DFT results

According to MACE-MPA-0 (machine-learned potential), Nb2TaCN2 in P3m1 has a bulk elastic modulus of 339 GPa. According to r2SCAN meta-GGA, Na3NbS4 in I-43m has a mass density of 2.660 g/cm^3, a mean nearest-neighbor separation of 2.524 Å, a length of lattice vector a of 7.128 Å and an avg. NN distance at the Nb site (4 neighbors) of 2.286 Å. According to DFT (PBEsol), Sn7Se6Te in C2/m has an avg. NN distance at the Sn site (6 neighbors) of 3.000 Å. At the AM05 level, In4P3As in P-4m2 shows an E_f of -0.21 eV/atom. At the DFT (PBE) level, Ni4CuAl5 in P-6m2 shows an electronic density of states near the Fermi level (within about 0.2 eV) of 0.394 states/eV per atom. According to PET-OMat-S (machine-learned potential), TaNbRu2 in P4mm ((110) in-plane biaxial strain of +4.5%) has an E(ε) − E(0) of 46.78 meV per atom and a mean in-plane stress σ∥ (positive = tensile) of 9.012 GPa. According to DFT (PBE), vacancy-ordered double perovskite Cs2SnCl6 in Fm-3m has a length of lattice vector a of 10.73 Å, a mass density of 3.206 g/cm^3 and a mean nearest-neighbor separation of 2.772 Å. In experiments on it, a = 10.382 Å. At the HSE06 hybrid DFT level, TaPV2O10 in Pm shows a calculated bandgap of 2.74 eV. At the DFT (PBE) level, Pt2NiGe2 in Amm2 (at 5 gigapascals) shows an electronic density of states near the Fermi level (within about 0.2 eV) of 0.414 states/eV per atom. At the DFT (PBEsol) level, a nanosheet of Hf3VSSe7 (lattice fixed to that of Hf3ZrSSe7) shows a mean nearest-neighbor separation of 2.580 Å, a geometric thickness (center to center of the outermost atoms) of 3.158 Å and an avg. NN distance at the V site (6 neighbors) of 2.526 Å. According to DFT (PBE), ScInN2 in Cm (-3.6% uniaxial strain parallel to [100]) has a calculated direct band gap of 1.051 eV. At the DFT (PBE) level, LuTaO4 in P-4m2 (remark: without LO-TO splitting) shows a highest optical phonon frequency at Γ of 647 1/cm. According to DFT (PBEsol), tetragonal PbTiO3 (-0.8% uniaxial strain parallel to [110]) has a harmonic mean of the directional hole effective masses of 0.470 mₑ, an E(ε) − E(0) of 0.274 meV per atom and an axial stress under uniaxial loading (tensile positive) of -1.181 GPa. At the DFT-LDA level, Pt3Fe in P4/mmm (+1.6% axial strain along [100] at fixed cross-section) shows a mean nearest-neighbor separation of 2.704 Å, a distance from iron to the closest atom in its first coordination shell of 2.704 Å and a longest Fe–neighbour distance in the first coordination sphere of 2.738 Å. According to DFT (PBE), orthorhombic MgGeN2 in Pna21 has a harmonic mean of the directional hole effective masses of 0.571 mₑ. According to DFT-LDA, Hf2SSe3 in P-3m1 (ordering with P-3m1 symmetry, 25% of pairs unlike) (remark: doubtful: it includes the strain energy of another functional's geometry) has an energy relative to the ordered P3m1 structure of 0.131 meV per atom.